First-principles data

GGA-PBE gives NiK2As2(100) in Cmcm (12.8 Å thick film) (remark: doubtful: it includes the strain energy of another functional's geometry) a surface formation energy of 0.36 J/m^2.
r2SCAN+SOC gives a sheet of Sn3SSe5 (remark: doubtful) an electron affinity χ of 5.26 eV.
DFT-LDA gives Sn3Y in Pm-3m (remark: doubtful: the k-mesh, or the interpolation on it, may be too coarse) an average DOS within approximately ±0.2 eV of the Fermi level of 0.475 states/eV per atom.
DFT-LDA predicts that the (11-20) surface of VMoN2 in P-6m2 (7.1 Å film) has a WF of 4.34 eV.
PET-OMat-S (machine-learned potential) gives TiNbCN in I-4m2 a volume of 10.7 Å³/atom.
r2SCAN meta-GGA predicts that zinc-blende Si0.5Ge0.5 has a bulk elastic modulus of 85 GPa.
r2SCAN meta-GGA gives a neutral missing nitrogen atom in TaHfCN in R3m (28-atom supercell, referenced to the pure elements) a ΔE_f of 2.75 eV.
DFT-LDA gives ordered Ga0.75In0.25N(010) in Cm (8.3 Å thick film) an electron affinity χ of 4.74 eV.
DFT-LDA predicts that BaSrHf2O6 in P4/mmm has a formation energy of -3.78 eV atom⁻¹.
GGA-PBEsol predicts that delta′-NbN in P63/mmc has a volume of 10.4 Å³/atom. When it is measured, the volume is 10.55 Å³/atom (diffraction).
rev-vdW-DF2 predicts that a sheet of 2H-MoTe2 in P63/mmc (2 layers) has an electron affinity χ of 4.08 eV. Experimentally, MoTe2 (P63/mmc) has an electron affinity of 4.14 eV (film, 5.6 nm, UPS valence edge combined with the Tauc gap).
PET-OMat-S (machine-learned potential) gives a neutral missing magnesium atom in Zn3MgS2Se2 in P3m1 (32-atom supercell, referenced to the pure elements) a ΔE_f of 4.07 eV.
GGA-PBE gives A-type scandium(III) oxide(0001) (16.7 Å thick film) an E_vac − E_VBM of 6.86 eV.
GGA-PBEsol predicts that a neutral Ni-on-Co antisite in CoNiCu in I4mm (27-atom cell) has a mean outward relaxation of the nearest neighbours around the defect of 0.006 Å and a largest host-atom relaxation distance of 0.027 Å.
GGA-PBE predicts that Si5Ge2C in P-42m has an average DOS within approximately ±0.4 eV of the Fermi level of 0.093 states/eV per atom.
PET-OMat-S (machine-learned potential) gives a neutral tellurium-on-selenium antisite in CdHgSeTe in R3m (28-atom supercell, referenced to the pure elements) a ΔE_f of 0.10 eV.
HSE06@PBE gives a two-dimensional crystal of Bi3SbS3Te3 in Pm (1 layer thick) a calculated bandgap of 1.34 eV.
PBE+D3(BJ) predicts that a neutral F vacancy in L-SbOF in Pnma (24-atom cell) has a M_tot per cell of 1 μB and a maximum spin magnetic moment on a single atom of 0.095 μB.
GGA-PBEsol predicts that a two-dimensional crystal of ZrTi3Se7Te has a WF of 5.27 eV.
GGA-PBE gives a substitutional gold impurity at the copper site in Al2CuAg in R3m (dopant: Au, 11.1%) an average DOS within approximately ±0.4 eV of the Fermi level of 0.319 states/eV per atom.
LAK gives ordered PbS0.5Se0.5(11-20) in R-3m (6.4 Å thick film) (remark: doubtful: it includes the strain energy of another functional's geometry) a surface formation energy of 0.57 J/m^2.
rev-vdW-DF2 gives neutral hydrogen in an interstitial position in boron nitride in Fmm2 (supercell of 24 atoms) (remark: doubtful: the moment doesn't fit the electron count, so bands are partly filled on this k-mesh) a M_tot per cell of 0.594 μB and a maximum spin magnetic moment on a single atom of 0.046 μB.
MACE-MPA-0+D3(BJ) (machine-learned potential) predicts that NbTaAl2O8 in Cm has a formation energy of -3.04 eV atom⁻¹.
GGA-PBE gives a substitutional iron impurity at the tin site in malayaite (SnCaSiO5) (1-in-4 replacement) an a-axis lattice constant of 6.727 Å, a b lattice parameter of 8.975 Å, a unit-cell edge length c of 7.189 Å, an avg. dopant–NN distance (6 neighbors) of 1.983 Å and a volumetric strain based on volume per atom of -2.475 %.